DFT results

- YB4 in #127: DFT-r2SCAN cell volume per atom 10.1 A^3/atom; vs observed: volume 10.16 Å³/atom (diffraction)
- K2HgF6 in #225: DFT-r2SCAN maximum atomic magnetic moment μ_max 0.56 μB, net magnetization 0.00 T, FM stabilisation energy against the most favourable competing order -13 meV per magnetic atom
- orthorhombic CuGeO3: rev-vdW-DF2 magnetic moment per atom 0.00 Bohr magnetons per atom
- La2GeI2 in R-3m: r2SCAN+D4 crystallographic density Dx 5.26 g/cm^3, formation energy with respect to competing phases -20 meV atom⁻¹
- VO in #59: DFT-HSE06 theoretical minimum direct band gap 3.59 eV, crystallographic density Dx 5.64 g/cm^3; vs observed: VO (rock-salt, Fm-3m): density 5.758 g/cm³ (287 K)
- VCo2Zn in #225, transition: Néel: PBE force theorem, mean field MFA Néel temperature from force-theorem Jij 253 K
- cubic perovskite TlNiF3: r2SCAN+U magnetic moment per atom 0.00 Bohr magnetons per atom; vs observed: TlNiF3 (6H, P63/mmc): saturation moment per atom 0.084 μB (77 K)
- RbNiSnO4 in #12: DFT-r2SCAN crystallographic density Dx 5.10 g/cm^3, formation energy with respect to competing phases 41 meV atom⁻¹, cohesion energy 4.41 eV atom⁻¹
- eta-Mn3N2 in I4/mmm: DFT-r2SCAN cell volume per atom 10.6 A^3/atom
- VWO4 in I41md: r2SCAN+U theoretical energy gap 0.56 eV
- NaCuSe in #129: DFT-HSE06 theoretical energy gap 1.23 eV
- KTlBr2 in Amm2: DFT-HSE06 theoretical minimum direct band gap 3.48 eV
- Rb2Cu3GaTe4 in #21: HSEsol magnetic moment per atom 0.00 Bohr magnetons per atom
- TiCl3 in #12: r2SCAN+U+rVV10 formation energy per atom -1.90 eV atom⁻¹; vs observed: TiCl3 (phase not stated): formation enthalpy -172.3 kcal/mol (298 K, reduction equilibria)
- Cs4Sn3Br12 in #166: DFT-HSE06 theoretical minimum direct band gap 0.79 eV
- MgB2N2 in #166: DFT-HSE06 theoretical minimum direct band gap 5.46 eV, crystallographic density Dx 3.44 g/cm^3, formation energy with respect to competing phases 436 meV atom⁻¹
- LiIO4 in #14: rev-vdW-DF2 formation energy per atom -0.76 eV atom⁻¹
- PbBiO2F in P4/nmm: DFT-HSE06 theoretical energy gap 2.89 eV
- infinite-layer SrFeO2: DFT-HSE06 formation energy per atom -2.22 eV atom⁻¹
- Rb2PdPo2 in #71: DFT-HSE06 theoretical energy gap 0.54 eV
- NaScSe2 in #166: DFT-r2SCAN crystallographic density Dx 4.08 g/cm^3, formation energy with respect to competing phases -137 meV atom⁻¹, cohesion energy 4.38 eV atom⁻¹
- rock-salt LaBi: DFT-r2SCAN crystallographic density Dx 7.82 g/cm^3, cohesion energy 4.42 eV atom⁻¹, DOS at the Fermi level 0.07 per eV per atom
- LiMnVO4 in #63: DFT-r2SCAN formation energy per atom -2.44 eV atom⁻¹
- CoNiP4 in #14: DFT-r2SCAN theoretical energy gap 0.00 eV